[GGA-PBEsol] SrPbTeO6 (space group P312, #149): V/N = 15.2 A^3/atom
[HSE] AuSbSn (space group F-43m, #216): computed bandgap = 0.00 eV
[PET-OMat-S (machine-learned potential)] BaZn2Ge2 (space group I4/mmm, #139): E_form = -0.38 eV atom⁻¹
[r²SCAN] magnetite (Fe3O4) (space group Fd-3m), +3% uniaxial strain along [001]: average DOS within approximately ±0.4 eV of the Fermi level = 0.485 states/eV per atom, spin polarisation of the electronic states near the Fermi level = -99.90 %, largest local spin magnetic moment μ_spin = 3.959 μ_B, strain energy = 4.244 meV/atom, uniaxial stress (tension positive) = 4.356 GPa; vs lab value: unstrained Fe3O4 (Fd-3m): ordered moment 3.7 μB (powder, for Fe, 298 K, B (octahedral) site, room temperature uncertain)
[PBEsol+D3(BJ)] Ga2CS (space group I-42d, #122), (100) in-plane biaxial strain of -2.4%: V/N = 15.2 A^3/atom
[GGA-PBEsol] Pt2CuAl (space group Cmmm): bulk modulus = 219 GPa
[HSE] Ge3Se4O2 (space group P1, #1), (010) in-plane biaxial strain of -1.2%: computed bandgap = 2.27 eV
[HSE03] MnPt5 (space group Cmmm, #65): net spin moment = 0.96 μB per atom
[HSE06+BSE] lutetium tantalate (space group P2/c, #13), uniaxial strain ε = +2.4% along [010] (remark: doubtful): lowest direct exciton binding energy = 1.047 eV, energy of the first bright exciton = 5.230 eV, n(589 nm) with excitonic effects = 2.174
[GGA-PBEsol] RhSbSe (space group P213, #198): computed bandgap = 0.69 eV
[SevenNet-0 (machine-learned potential)] Ba3Ta2O8 (space group R-3m, #166): V/N = 18.2 A^3/atom
[HSE] Ag4Ge2S2Te3Se (space group P1, #1): E_form = -0.20 eV atom⁻¹
[PET-OMAD-S+D3(BJ) (machine-learned potential)] RbKBaSrCl6 (space group R3, #146): E_form = -2.40 eV atom⁻¹
[HISS] Nb2VCN2 (space group Amm2, #38): V/N = 10.0 A^3/atom
[GGA-PBEsol] Ca2AuMg (space group P4/mmm): frequency of the lowest Γ-point optical mode (negative values denote imaginary frequencies) = 31.27 cm⁻¹
[PET-OMat-S (machine-learned potential)] Pb2CdSTe2 (space group P-3m1): V/N = 30.3 A^3/atom
[r²SCAN] Cs2SnZn2Te4 (space group C2/m, #12) (remark: without LO-TO splitting): highest optical phonon frequency at Γ = 193 cm⁻¹
[PET-OMat-S (machine-learned potential)] Ta2Mo (space group Fmmm, #69): V/N = 17.4 A^3/atom
[AM05] ScZn2SbSO5 (space group P1, #1) (remark: doubtful: it includes the strain energy of another functional's geometry): mixing energy relative to ScZn2SbO6 and ScZn2SbS6 in the R3 structure = 48.36 meV/atom
[HISS] Ir5Co (space group P4/mmm, #123): computed bandgap = 0.00 eV
[PET-MAD-S 1.6 (machine-learned potential)] InAsSSe3 (space group P1): V/N = 29.1 A^3/atom
[GGA-PBEsol] In3GaB2Sb6 (space group P3m1, #156): modulus of rigidity (Hill average) = 27.71 GPa, VRH-averaged elastic modulus E = 70.86 GPa, stiffness matrix element C11 = 87.90 GPa, stiffness matrix element C12 = 30.66 GPa, stiffness matrix element C13 = 30.92 GPa, stiffness matrix element C33 = 124.4 GPa
[r2SCAN+D3(BJ)] SrCaI4 (space group P2/m), +2% biaxial strain in the (100) plane, other dimensions held (remark: without LO-TO splitting): highest optical phonon frequency at Γ = 185 cm⁻¹
[vdW-DF-C09] gamma-InSe (space group R3m): V/N = 29.1 A^3/atom
[r²SCAN] MgGaAl (space group Imma): average DOS within approximately ±0.2 eV of the Fermi level = 0.337 states/eV per atom, direction-averaged ωp = 8.618 eV, mean ρ0 × λ over crystal directions = 8.508 10⁻¹⁶ Ω m²
[GGA-PBEsol] Cr5Pb (space group Cmmm, #65) (remark: doubtful): average DOS within approximately ±0.2 eV of the Fermi level = 0.631 states/eV per atom, spin polarisation of the electronic states near the Fermi level = -62.59 %, modulus of rigidity (Hill average) = 70.97 GPa, VRH-averaged elastic modulus E = 184.3 GPa, largest local spin magnetic moment μ_spin = 1.547 μ_B, polycrystalline Poisson's ratio ν (Hill average) = 0.299
[GW (G0W0 from r2SCAN)] orthorhombic-I zirconia: computed bandgap = 5.32 eV; vs lab value: ZrO2 (P21/c): band gap 5.5 eV
[r²SCAN] CsNaMoCl6 (space group P312, #149): a-axis length = 6.830 Å, unit cell dimension c = 7.624 Å, ρ = 2.504 g/cm³, mean nearest-neighbor separation = 2.559 Å
[GGA-PBEsol] Lu2AsTe (space group R-3m): θD from the mean sound velocity = 258.1 K
[HSE] Cu2ZrP2 (space group P-3m1, #164): average DOS within approximately ±0.2 eV of the Fermi level = 0.087 states/eV per atom
[r2SCAN+D3(BJ)] Sr2TlIO6 (space group R3, #146): frequency of the lowest Γ-point optical mode (negative values denote imaginary frequencies) = 63.28 cm⁻¹, relative permittivity εr (electronic contribution, averaged over directions) = 3.838, polarization-averaged long-wavelength refractive index = 1.959, linear birefringence (e-ray index minus o-ray index) = -0.029
[SCAN+rVV10] AuMgCuZn (space group F-43m, #216), same cell size and shape as AuAgCuZn: average DOS within approximately ±0.2 eV of the Fermi level = 0.251 states/eV per atom, avg. Fermi velocity vF = 12.97 10⁵ m/s